Calculations on hexagonal ScFeGe [P-62m, no. 189] (uniaxial strain ε = -1.6% along [0001]) with GGA-PBE yield an atomic volume of 15.9 A^3/atom.
With GGA-PBE, we obtain for monoclinic Mg2YPO6 [Cc, no. 9] (with the lattice vectors of Mg2YVO6) a conduction-band effective mass of 0.44 m₀.
With MACE-MPA-0+D3(BJ) (machine-learned potential), we obtain for orthorhombic WMoSe4 [Pmmn, no. 59] (uniaxial strain ε = +1% along [010]) a softest optical mode frequency at q = 0 (negative if unstable) of 20.28 cm-1.
With r²SCAN, we obtain for hexagonal Co6PtNi [P-6m2, no. 187] (uniaxial strain ε = +2% along [11-20]) a magnetization M of 1.49 μB/atom.
With GGA-PBE, we obtain for rhombohedral Ce2Zn17 [R-3m, no. 166] (remark: doubtful) an electronic density of states near the Fermi level (within about 0.4 eV) of 0.838 states/eV per atom and a spin polarization near the Fermi level of 49.86 %.
Calculations on rhombohedral TiSi4C5 [R3m, no. 160] with mBJ yield a computed energy gap of 1.52 eV.
With SevenNet-l3i5 (machine-learned potential), we obtain for SnCd3S4 [Cmmm] an isotropic shear modulus μ (Hill approximation) of 22.05 GPa, a Young's modulus (Voigt–Reuss–Hill average) of 59.54 GPa, a Poisson's ratio (Hill) of 0.350, a longitudinal sound velocity v_l (polycrystalline) of 4.143 km/s, a polycrystalline transverse sound velocity of 1.991 km/s and an elastic Debye temperature θ_D of 238.6 K.
Calculations on a two-dimensional crystal of boron arsenide (BAs) with GFN1-xTB (tight binding) yield an average in-plane Young's modulus Y_2D of 121.0 N/m.
With PET-OMat-S (machine-learned potential), we obtain for orthorhombic Fe3CoPt3Ni5 [Pmm2, no. 25] a formation enthalpy of -0.17 eV per atom.
Calculations on tetragonal BaPbHf2O6 [P4/mmm, no. 123] with r²SCAN yield a conduction-band effective mass of 0.82 m₀.
With GFN1-xTB (tight binding), we obtain for tetragonal Ti2CN [P4/mmm, no. 123] (remark: without LO-TO splitting) a highest optical phonon frequency at Γ of 503 cm-1.
With SevenNet-l3i5 (machine-learned potential), we obtain for orthorhombic lithium metagermanate (Li2GeO3) [Cmc21, no. 36] a formation enthalpy of -1.98 eV per atom.
With r²SCAN, we obtain for hexagonal CoPd [P-6m2, no. 187] a magnetization M of 1.12 μB/atom. In the lab, CoPd (alloy, Fm-3m) shows a saturation moment per atom of 1.165 μB (magnetic induction).
Calculations on monoclinic GeC3O8 [C2, no. 5] (uniaxial strain ε = +2% along [100]) with HSEsol yield a computed energy gap of 6.42 eV.
With PW91, we obtain for a two-dimensional crystal of zirconium nitride bromide (ZrNBr) a VBM depth below vacuum of 6.29 eV.
Calculations on alpha-germanium with GGA-PBEsol (remark: without LO-TO splitting) yield a highest optical phonon frequency at Γ of 285 cm-1. Measurements on Ge (Fd-3m) find a highest zone-centre phonon of 300.6 cm⁻¹ (diamond, Raman).
Calculations on Li2NbBiO6 [R3] with optB88-vdW yield an atomic volume of 12.2 A^3/atom.
With HSE03, we obtain for hexagonal Mo3ReS8 [P-6m2, no. 187] (under biaxial strain of +3% in the (0001) plane) a magnetization M of 0.06 μB/atom.
With HSE06, we obtain for rhombohedral Sc3AlO6 [R3, no. 146] (with the lattice vectors of In3AlO6) a computed energy gap of 5.86 eV.
With LAK, we obtain for K3Cl2Br [P-6m2] (P-6m2 order with 19% unlike pairs) (remark: doubtful: it includes the strain energy of another functional's geometry) a formation enthalpy of -2.20 eV per atom.
Calculations on hexagonal MoTaS2Te2 [P-6m2, no. 187] with PBE+D3(BJ) yield an electronic density of states near the Fermi level (within about 0.2 eV) of 0.592 states/eV per atom.
Calculations on tetragonal MnNi3 [P4/mmm, no. 123] (uniaxial strain ε = -0.8% along [001]) with GGA-PBE yield an atomic volume of 11.2 A^3/atom. Experimentally, unstrained MnNi3 (Pm-3m) has a volume of 11.60 Å³/atom (diffraction).
With GGA-PBEsol, we obtain for monoclinic InGa3N3As [Cm, no. 8] a theoretical density of 6.150 g/cc, a mean nearest-neighbour distance of 2.050 angstrom, a lattice parameter a of 11.51 angstrom, a cell parameter along the b axis of 3.458 angstrom, a c of 6.056 angstrom and a β (conventional cell) of 98.79 degrees.
With r²SCAN, we obtain for Na6GeWO8 [P2] (remark: doubtful: it includes the strain energy of another functional's geometry) a formation enthalpy of -2.03 eV per atom.
With PET-OMat-S (machine-learned potential), we obtain for tetragonal BaCaW2O8 [I-4, no. 82] an atomic volume of 15.7 A^3/atom.
Calculations on a two-dimensional crystal of Ga2SeS (under an in-plane biaxial strain of +0.5%) with HSE06@PBE yield a computed lowest direct bandgap of 3.460 eV.
With GGA-PBE, we obtain for tetragonal CsRb [P4/mmm, no. 123] (under biaxial strain of -1.2% in the (001) plane) an electronic density of states near the Fermi level (within about 0.2 eV) of 1.017 states/eV per atom and a Fermi velocity averaged over the Fermi surface of 4.682 10⁵ m/s.
Calculations on hexagonal LuGaO3 [P63/mmc, no. 194] with rSCAN yield an atomic volume of 12.0 A^3/atom.
Calculations on Mn2Co3Pd3 [P-4m2] (on the lattice of Mn2Co3Ni3) with revTPSS yield a magnetization M of 1.24 μB/atom.
Calculations on hexagonal sodium antimonide with PET-OMat-S (machine-learned potential) (remark: without LO-TO splitting) yield a highest optical phonon frequency at Γ of 190 cm-1.
Calculations on hexagonal cesium manganese iodide (CsMnI3) [P63/mmc, no. 194] with GGA-PBE yield an atomic volume of 42.3 A^3/atom. In the lab, it shows a volume of 40.42 Å³/atom (diffraction).
Calculations on hexagonal W2MoSnS8 [P-6m2, no. 187] with LDA yield an electronic density of states near the Fermi level (within about 0.4 eV) of 0.101 states/eV per atom.